DFT results

PdSe4Sn (space group C2/m), C2/m symmetry prior to optimization
functional: r2SCAN+rVV10
remark: doubtful: the gap is so narrow that the bands may be crossed or inverted
computed Eg^dir: 0.655 eV

ordered Al0.75Ga0.25O (space group C2)
functional: r2SCAN meta-GGA
mean atomic volume: 12.8 Å³ per atom

Ag2U (space group Cmcm)
functional: rVV10
magnetic moment: 1.05 μB/atom

manganese aluminum (space group Pm-3m)
functional: OFR2
mean atomic volume: 12.4 Å³ per atom

Hf4S9SeSn (space group P3m1), external pressure of 2 GPa
functional: TASK
computed energy gap: 1.20 eV

Si (space group Pm-3n)
functional: DFT-LDA
remark: doubtful: the k-mesh, or the interpolation on it, may be too coarse
D(E) averaged from about 0.2 eV below to about 0.2 eV above EF: 0.468 states/eV per atom

CaZrO3 (space group Amm2)
functional: r2SCAN meta-GGA
orientationally averaged effective hole mass (harmonic average): 1.548 m₀
median optical transition energy: 8.326 eV

Br5ClRb2Ti (space group I4mm), keeping the Rb2ZrClBr5 lattice
functional: GGA-PBEsol
median optical transition energy: 5.488 eV

Cd2Hf7O16 (space group R-3)
functional: HSE06 hybrid DFT
computed Eg^dir: 4.373 eV

CdSeTe3Zn3 (space group Amm2)
functional: DFT-LDA
remark: doubtful: it includes the strain energy of another functional's geometry
E_f: -0.38 eV atom⁻¹

Al2CdCu4Te8Zn (space group Amm2)
functional: GGA-PBEsol
mean atomic volume: 27.2 Å³ per atom

MoO6Sr3 (space group C2/m), external pressure of 10 GPa
functional: HSE06 hybrid DFT
mean atomic volume: 13.7 Å³ per atom

Al2Pt2Zn (space group P-3m1), external pressure of 8 GPa
functional: PET-MAD-S 1.6 (machine-learned potential)
bulk modulus: 177 GPa

GeTi3 (space group Pm-3n)
functional: WC
computed energy gap: 0.00 eV

VNi (space group I41/amd)
functional: SevenNet-0 (machine-learned potential)
bulk modulus: 195 GPa

ordered In0.75Ga0.25P (space group I-42m), keeping the In3GaAs4 lattice
functional: HSE06 hybrid DFT
computed energy gap: 0.93 eV
lab value: In0.75Ga0.25P (P63mc): band gap = 1.6 eV (nanostructure, 10 K, photoluminescence assigned to band-to-band emission)

CuZr (space group Pm-3m)
functional: EAM (force field)
mean atomic volume: 16.2 Å³ per atom

InPS3Se (space group P1)
functional: mTASK
computed energy gap: 3.42 eV

Fe6Ir2PdPt (space group P4mm)
functional: MACE-MPA-0 (machine-learned potential)
remark: not the ground state
bulk modulus: 176 GPa

Al2MnV (space group P4/mmm), +3% biaxial strain parallel to (001)
functional: r2SCAN meta-GGA
remark: doubtful
mean atomic volume: 14.4 Å³ per atom

AsIn3Sb2 (space group I4/mmm), -0.8% strain applied along the [110] axis
functional: PET-OMat-S (machine-learned potential)
mean atomic volume: 27.2 Å³ per atom

SnBiSe3 (space group R-3), -0.8% biaxial strain in the (0001) plane
functional: HSE06+D3
mean atomic volume: 29.6 Å³ per atom

C3P2Ta5 (space group R-3m)
functional: PET-OMAD-S (machine-learned potential)
bulk modulus: 246 GPa

FeGaRh2 (space group P4/mmm)
functional: GGA-PBEsol
magnetic moment: 1.05 μB/atom